Computed values

[DFT (r2SCAN)] PdTl₂ [I4/mcm]: cell volume per atom = 22.6 Å^3/atom [measured: volume = 21.58 Å³/atom (diffraction)]
[DFT (r2SCAN)] UWC₂ [Pnma]: cell volume per atom = 12.7 Å^3/atom
[r2SCAN+rVV10] HgSb2 [P-3m1]: bulk modulus B = 33 GPa
[DFT (r2SCAN)] ordered Sc₀.₂₅Al₀.₇₅N(011) surface [Amm2] (remark: may be polar): surface energy = 2.57 J m⁻²
[DFT (r2SCAN)] Ta₄CoBe(101) surface [P4/mcc], spin-restricted: surface energy = 2.98 J m⁻²
[DFT (r2SCAN)] LiDyPd₆O₈ [Pm-3]: ρ_calc = 8.25 g/cm³, decomposition energy ΔEd (compound minus competing phases) = 7 meV/atom, density of states at the Fermi level = 0.14 per eV per atom
[DFT (r2SCAN)] Tm₂Ni₂In(041) surface [Cmmm], spin-restricted: surface energy = 1.34 J m⁻²
[r2SCAN+rVV10] Ca₂Cd₃Se₅ [I-4m2]: Wulff shape elongation = 1, flatness of the Wulff construction = 1.06, dominant facet family's share of the equilibrium crystal shape (ECS) area = 64 %, weighted surface energy γ̄ (Wulff shape) = 0.50 J m⁻², formation energy ΔEf for a 5 nm crystallite = -1.080 eV per atom, Wadell sphericity of the Wulff polyhedron = 0.91
[DFT (r2SCAN)] HfCuGe [I4/mmm]: net magnetic moment μ = 0.00 μ_B/atom
[DFT (r2SCAN)] Pd₆Te [R-3m]: ρ_calc = 11.43 g/cm³, decomposition energy ΔEd (compound minus competing phases) = 43 meV/atom, atomization energy per atom = 3.97 eV per atom, density of states at the Fermi level = 0.67 per eV per atom
[r2SCAN+rVV10] TbSb₃Se₆ [P2₁/m]: ΔEf = -0.76 eV per atom
[r2SCAN+rVV10] AuSn₃ [I-42m]: bulk modulus B = 63 GPa
[DFT (r2SCAN)] Sr₃NiZn₂ [Pnma] (remark: the magnetic order is undecided): largest atom-resolved magnetic moment = 0.07 μ_B, magnetization = 0.02 T, abs(P(EF)) = 2 %
[DFT (r2SCAN)] Mn3Nb6O11 [P-3m1]: Wulff shape elongation = 1, flatness of the Wulff construction = 1.22, weighted surface energy γ̄ (Wulff shape) = 1.51 J m⁻², formation energy ΔEf for a 5 nm crystallite = -2.218 eV per atom
[r2SCAN+rVV10] Ba₃RuO₆ [P2₁/c]: bulk modulus B = 100 GPa
[DFT (r2SCAN)] KAg₂₃S₈F₈ [P1]: ΔEf = -0.63 eV per atom
[DFT (r2SCAN)] Cs₁₂Pb₁₁GaBr₂₄Cl₁₂ [P1] (remark: the magnetic order is undecided): net magnetic moment μ = 0.02 μ_B/atom
[optB86b-vdW] Zr₃Te₂ [I4/mmm]: net magnetic moment μ = 0.00 μ_B/atom
[the study of doping limits (r2SCAN+rVV10, against HSE06's band edges)] Cd₂Ge₂SbAs₃ [C2]: n-type pinning energy below the CBM = -0.43 eV, p-type pinning level E_pin − E_VBM = -0.32 eV, lower of the two doping limits, each measured into the gap from its band edge = -0.43 eV
[DFT (r2SCAN)] CaPtCd(101) surface [Pnma]: workfunction = 3.05 eV
[DFT (r2SCAN)] CsCl-type GdZn: shear modulus = 32 GPa, tensile modulus = 82 GPa
[hybrid DFT (HSE06)] ordered GeTe₀.₇₅S₀.₂₅ [Pmn2₁]: cell volume per atom = 26.6 Å^3/atom
[rev-vdW-DF2] ScIn₂Te₄(0001) surface [R-3m]: workfunction = 4.20 eV
[DFT (r2SCAN)] M'-LuTaO4 [P2/c], (010) surface: ionization potential = 7.98 eV